DFT results

At the PBE+D3(BJ) level, monoclinic stannic chloride (space group P2/c) shows a lattice constant a of 6.368 Å, a lattice constant b of 7.293 Å, a lattice constant c of 6.232 Å, a density of 3.149 g/cm³, a mean distance to the nearest neighbour of 2.420 Å and a β of the conventional cell of 108.3 °. At the GGA-PBE level, brookite TiO2 (space group Pbca) (-1.5% biaxial strain in the (100) plane) shows a lattice constant a of 5.249 Å, a lattice constant b of 9.120 Å, a lattice constant c of 5.422 Å, a density of 4.088 g/cm³, a mean distance to the nearest neighbour of 1.882 Å and a shortest distance from Ti to its first shell of neighbours of 1.860 Å. Measurements on TiO2 (Pbca) find a = 5.138 Å (single crystal, 298 K, single-crystal X-ray diffraction, on the paper's own axes). Measurements on unstrained TiO2 (brookite, Pbca) find a density of 4.1 g/cm³ (mineral specific gravity). According to GGA-PBEsol, rhombohedral Sc4InN5 (space group R-3m) ((0001) in-plane biaxial strain of -0.75%) has a lattice constant a of 3.174 Å, a lattice constant c of 38.99 Å, a density of 5.340 g/cm³, a mean distance to the nearest neighbour of 2.236 Å, a shortest distance from N to its first shell of neighbours of 2.215 Å and a longest distance from N to its first shell of neighbours of 2.294 Å. At the GGA-PBE level, tetragonal SrHfCu2Sb4 (space group P4mm) (2 GPa) shows a lattice constant a of 4.268 Å, a lattice constant c of 10.01 Å, a density of 8.011 g/cm³, a mean distance to the nearest neighbour of 2.866 Å, a shortest distance from Cu to its first shell of neighbours of 2.625 Å and a longest distance from Cu to its first shell of neighbours of 2.663 Å. At the GGA-PBE level, a two-dimensional crystal of vanadium(IV) telluride shows a lattice constant a of 3.605 Å, a mean distance to the nearest neighbour of 2.708 Å, a height between the outermost atoms of 3.465 Å, a shortest distance from Te to its first shell of neighbours of 2.708 Å and a longest distance from Te to its first shell of neighbours of 2.708 Å. At the GGA-PBE level, orthorhombic Zr3GeO8 (space group Immm) ([010] axis strained uniaxially by -2%) shows a lattice constant a of 6.426 Å, a lattice constant b of 6.652 Å, a lattice constant c of 6.781 Å, a density of 5.434 g/cm³, a mean distance to the nearest neighbour of 1.996 Å and a shortest distance from Zr to its first shell of neighbours of 2.051 Å. At the r²SCAN level, tetragonal Cu2PbGeS4 (space group I-4) ((001) in-plane biaxial strain of +2.4%) shows a lattice constant a of 5.667 Å, a lattice constant c of 10.97 Å, a density of 5.044 g/cm³, a mean distance to the nearest neighbour of 2.362 Å, a shortest distance from Cu to its first shell of neighbours of 2.312 Å and a longest distance from Cu to its first shell of neighbours of 2.403 Å. According to GGA-PBEsol, monoclinic Ca5CdO6 (space group Cm) ([100] axis strained uniaxially by +0.75%) has a lattice constant a of 11.75 Å, a lattice constant b of 3.922 Å, a lattice constant c of 8.296 Å, a density of 3.552 g/cm³, a mean distance to the nearest neighbour of 2.264 Å and a shortest distance from Ca to its first shell of neighbours of 2.259 Å. According to GGA-PBEsol, cubic caesium lead bromide has a lattice constant a of 5.866 Å, a density of 4.770 g/cm³, a mean distance to the nearest neighbour of 3.176 Å, a shortest distance from Br to its first shell of neighbours of 2.933 Å and a longest distance from Br to its first shell of neighbours of 2.933 Å. In experiments on it, a = 5.874 Å (cubic perovskite). In experiments on CsPbBr3 (orthorhombic, Pnma), the density is 4.87 g/cm³ (300 K). According to GGA-PBE, rhombohedral TaNb5N6 (space group R32) (9 GPa) has a lattice constant a of 5.075 Å, a lattice constant c of 17.17 Å, a density of 9.489 g/cm³, a mean distance to the nearest neighbour of 2.209 Å, a shortest distance from Nb to its first shell of neighbours of 2.212 Å and a longest distance from Nb to its first shell of neighbours of 2.222 Å. At the PBE+D3(BJ) level, monoclinic WCl2Br2 (space group Cm) (3 GPa) shows a lattice constant a of 11.46 Å, a lattice constant b of 6.546 Å, a lattice constant c of 8.108 Å, a density of 6.077 g/cm³, a mean distance to the nearest neighbour of 2.405 Å and a mean distance from the W site to its 7 nearest neighbours of 2.484 Å. According to GGA-PBEsol, monoclinic SnGe2O6 (space group C2) has a lattice constant a of 9.093 Å, a lattice constant b of 4.937 Å, a lattice constant c of 5.880 Å, a density of 4.529 g/cm³, a mean distance to the nearest neighbour of 1.788 Å and a β of the conventional cell of 90.15 °. At the GGA-PBEsol level, HfO2 (space group Pca21) (-1.5% biaxial strain in the (001) plane) shows a lattice constant a of 5.127 Å, a lattice constant b of 4.923 Å, a lattice constant c of 5.072 Å, a density of 10.92 g/cm³, a mean distance to the nearest neighbour of 2.041 Å and a shortest distance from Hf to its first shell of neighbours of 2.011 Å. When unstrained HfO2 (phase not stated) is measured, the density is 10.108 g/cm³ (X-ray diffraction). According to r²SCAN, rhombohedral CdHgZn3S5 (space group R3m) ((0001) in-plane biaxial strain of -0.8%) has a lattice constant a of 3.901 Å, a lattice constant c of 49.33 Å, a density of 5.130 g/cm³, a mean distance to the nearest neighbour of 2.382 Å, a shortest distance from Cd to its first shell of neighbours of 2.493 Å and a longest distance from Cd to its first shell of neighbours of 2.510 Å. According to r²SCAN, tetragonal W2MoGe3Si3 (space group I4mm) has a lattice constant a of 3.267 Å, a lattice constant c of 24.01 Å, a density of 9.927 g/cm³, a mean distance to the nearest neighbour of 2.611 Å, a shortest distance from W to its first shell of neighbours of 2.594 Å and a longest distance from W to its first shell of neighbours of 2.812 Å. At the GGA-PBEsol level, rhombohedral CdZnSn2O6 (space group R3) ([0001] axis strained uniaxially by +2.25%) shows a lattice constant a of 5.373 Å, a lattice constant c of 14.70 Å, a density of 6.930 g/cm³, a mean distance to the nearest neighbour of 2.064 Å, a shortest distance from Zn to its first shell of neighbours of 2.055 Å and a longest distance from Zn to its first shell of neighbours of 2.316 Å.